We ran r²SCAN+U on Li16Ni4MoO4(PO4)7 [P1] and found that its atomic volume is 10.8 Å³/atom. When Sr3PtHf2O9 [Cmcm] is calculated with DFT (r2SCAN), the atomic volume is 13.1 Å³/atom. When Ni3Pt6InSn2Sb6 [Cmcm] is calculated with DFT (r2SCAN), the atomic volume is 19.4 Å³/atom. When Sr2BiVO6 [Cmc21] is calculated with DFT (r2SCAN), the atomic volume is 16.5 Å³/atom. When ScMn31Si8B12 [Pm] is calculated with DFT (r2SCAN), the atomic volume is 11.0 Å³/atom. We ran hybrid DFT (HSE06) on CaMgPI [P-3m1] and found that its atomic volume is 29.6 Å³/atom. When ZrIr2Zn [Fm-3m] is calculated with DFT (r2SCAN), the atomic volume is 15.7 Å³/atom. When CaHf2N3 [Fddd] is calculated with DFT (r2SCAN), the atomic volume is 12.3 Å³/atom. We ran DFT (r2SCAN) on RhPt3P8 [R-3] and found that its atomic volume is 15.5 Å³/atom. When TaW8Pt [P4/nmm] is calculated with DFT (r2SCAN), the atomic volume is 16.1 Å³/atom. When AlB2-type lutetium diboride is calculated with DFT (r2SCAN), the atomic volume is 11.1 Å³/atom. As measured, LuB2 (P6/mmm) has a volume of 11.26 Å³/atom (diffraction). We ran r²SCAN+rVV10 on BiGaHf2Ti4O16 [P2] and found that its atomic volume is 10.9 Å³/atom. We ran DFT (r2SCAN) on half-Heusler YPdSb [F-43m] and found that its atomic volume is 23.7 Å³/atom. When Ba5Ge3O [P4/ncc] is calculated with r²SCAN+rVV10, the atomic volume is 33.0 Å³/atom. When HfTaCo5Ni [Immm] is calculated with DFT (r2SCAN), the atomic volume is 12.2 Å³/atom. We ran hybrid DFT (HSE06) on In4AlSbAs4 [I-4] and found that its atomic volume is 28.4 Å³/atom. We ran r²SCAN+U on Ni8Cr2O11 [P-1] and found that its atomic volume is 9.5 Å³/atom. When CoMn2AuO6 [C2/m] is calculated with r²SCAN+U, the atomic volume is 12.7 Å³/atom. When RbTl3Cr2V2Cl10F2 [P1] is calculated with DFT (r2SCAN), the atomic volume is 24.7 Å³/atom. We ran hybrid DFT (HSE06) on BAsO3 [R3c] and found that its atomic volume is 15.3 Å³/atom. When Ba4Fe3Ti(SO4)8 [P-1] is calculated with r²SCAN+U, the atomic volume is 13.8 Å³/atom. We ran DFT (r2SCAN) on TiMnGe [P-62m] and found that its atomic volume is 15.2 Å³/atom. We ran hybrid DFT (HSE06) on Li2ZnGeS4 [Pmn21] and found that its atomic volume is 20.0 Å³/atom. In experiments on Li2ZnGeS4 (Pc), the volume is 19.84 Å³/atom (296 K, diffraction). We ran DFT (PBEsol) on HfTiNbC3 [Imm2] and found that its atomic volume is 11.1 Å³/atom.